Calculated properties

Task: estimate the revPBE result for YCo₃Ni₂ intermetallic (Cmmm).
Answer: total magnetic moment per atom 0.82 Bohr magnetons per atom

Task: estimate the DFT-PBEsol result for zinc-blende AlAs (F4̄3m).
Answer: volume per atom 22.9 A^3/atom
When it is measured, the volume is 22.67 Å³/atom (diffraction).

Task: estimate the DFT-PBEsol result for a (101̄0) slab of delafossite CuScO₂ (R3̄m) (5.5 Å film).
Answer: ionization energy 5.33 eV

Task: estimate the PBEsol+D3(BJ) result for a two-dimensional structure of S1 Se2 Sn2 Te1 (P2/m) (1 layer) (remark: doubtful: it includes the strain energy of another functional's geometry).
Answer: E_form -0.17 eV per atom

Q: What does DFT-PBE give for a (001) slab of MoAl₁₂ intermetallic (Im3̄) (7.5 Å film) (remark: doubtful: it includes the strain energy of another functional's geometry)?
A: The surface energy is 1.12 J/m^2.

Task: estimate the DFT (r2SCAN) result for a W_Ta center (site 1 of 2) in Ta₂NbP₃ (tantalum niobium phosphide) (C2) (1 in 10).
Answer: density of states within about 0.4 eV of the Fermi energy 0.182 states/eV per atom

Q: What does r2SCAN+D3(BJ) give for a two-dimensional structure of SnO₂ (tin oxide) (P6₃mc) (3 layers) (remark: doubtful)?
A: The harmonic average of the effective mass of holes over crystal directions is 7.132 m0.

Task: estimate the Stillinger-Weber (force field) result for Cd2 Hg2 Se1 Te3 (Cm).
Answer: transverse acoustic velocity vT in polycrystalline form 1.624 km/s and elastic-constant Debye temperature TD 170.0 K

Task: estimate the DFT-PBE result for the (110) surface of Fe3Si (Fm-3m) (4.0 Å film).
Answer: work function Φ 4.66 eV

Q: What does PBE+D3(BJ) give for a neutral Oᵢ center in Mo3 S6 Se2 W1 (P3m1) (36-atom cell, from the pure elements) (remark: doubtful: the cells may differ in a second way, such as a distortion that only some of them made, so their differences needn't come from the stated change)?
A: The energy of formation is -0.22 eV.

Task: estimate the DFT (LDA) result for Ba2 S1 Se3 (Pc) (remark: doubtful).
Answer: harmonic average of the effective mass of holes over crystal directions 1.255 m0

Q: What does DFT-PBE give for a (110) slab of TiZrC₂ (titanium zirconium carbide) (P4/mmm) (11.4 Å film)?
A: The average nearest-neighbor distance is 2.211 Å, the film thickness t from the outermost nuclear positions is 9.179 Å and the closest atom–atom distance is 2.084 Å.